Fe3Tl2S4 (Ibam, orthorhombic) / HSE03 / density of states N(E) averaged over approximately E_F ± 0.4 eV 0.412 states/eV per atom
NiTa3 (Pm-3n, cubic) / DFT-HSE06 / density of states N(E) averaged over approximately E_F ± 0.4 eV 0.774 states/eV per atom
Sr4Pt2Cu6PbAs7 (Cm), middle pair / DFT-PBEsol / density of states N(E) averaged over approximately E_F ± 0.4 eV 0.359 states/eV per atom
TiZr2Ge2 (P4/mbm, tetragonal), (100)-oriented surface, thickness t = 10.4 Å / DFT-r2SCAN / specific surface energy 2.28 J/m^2
GaCoFe (I4mm, tetragonal) / DFT-PBEsol / density of states N(E) averaged over approximately E_F ± 0.2 eV 0.716 states/eV per atom / ⟨v_F⟩ 3.321 10⁵ m/s / spin polarization around the Fermi energy -40.03 % / Voigt–Reuss–Hill shear modulus 60.75 GPa / modulus of elasticity (Hill average) 162.9 GPa / C11 193.3 GPa
SrPt4ZnSb (P-1) / DFT-HSE06 / density of states N(E) averaged over approximately E_F ± 0.4 eV 0.228 states/eV per atom
WBa2O5 (Pnma, orthorhombic) / DFT-HSE06 / computed largest energy gap near the Fermi level 4.354 eV / computed energy of the lowest unoccupied state relative to the highest occupied state 4.354 eV [experiment: band gap = 3.9 eV (powder, UV-vis diffuse reflectance)]
ordered Mg0.4Cd0.6S (I-4m2, tetragonal), (100)-oriented surface, thickness t = 8.2 Å / DFT-r2SCAN / electron affinity (EA) 3.78 eV